Computed values

Q: What does WC give for orthorhombic ScHfAg (Pnma) (remark: doubtful: it includes the strain energy of another functional's geometry)?
A: The E_f is -0.13 eV/atom.

Q: What does BEEF-vdW give for a two-dimensional structure of monoclinic Bi4Sb2SeTe8 (Cm) (thickness 1 layer) (remark: doubtful: it includes the strain energy of another functional's geometry)?
A: The E_f is -0.16 eV/atom.

As measured, Yb5Si3 (P63/mcm) has a formation enthalpy of -386.4 kJ/mol (298 K, Knudsen effusion mass spectrometry and weight loss).
Q: What does MS-PBEl give for hexagonal Yb5Si3 (P63/mcm) (remark: doubtful: it includes the strain energy of another functional's geometry)?
A: The E_f is -0.32 eV/atom.

Q: What does HSE06 hybrid DFT give for VW3Rh8 (C2/m) (remark: doubtful: it includes the strain energy of another functional's geometry)?
A: The E_f is -0.26 eV/atom.

Task: estimate the SevenNet-l3i5 (machine-learned potential) result for Cu2I4BrCl (Pm).
Answer: E_f -0.28 eV/atom

Task: estimate the PET-OMat-S (machine-learned potential) result for rhombohedral Sc4RhCo2Zn (R-3m).
Answer: E_f -0.50 eV/atom

Task: estimate the PET-OMat-S (machine-learned potential) result for Sc5Sb2P2Se (C2/m).
Answer: E_f -1.28 eV/atom

Task: estimate the rev-vdW-DF2 result for monoclinic TiNbGe2Si2 (C2) (remark: doubtful: it includes the strain energy of another functional's geometry).
Answer: E_f -0.45 eV/atom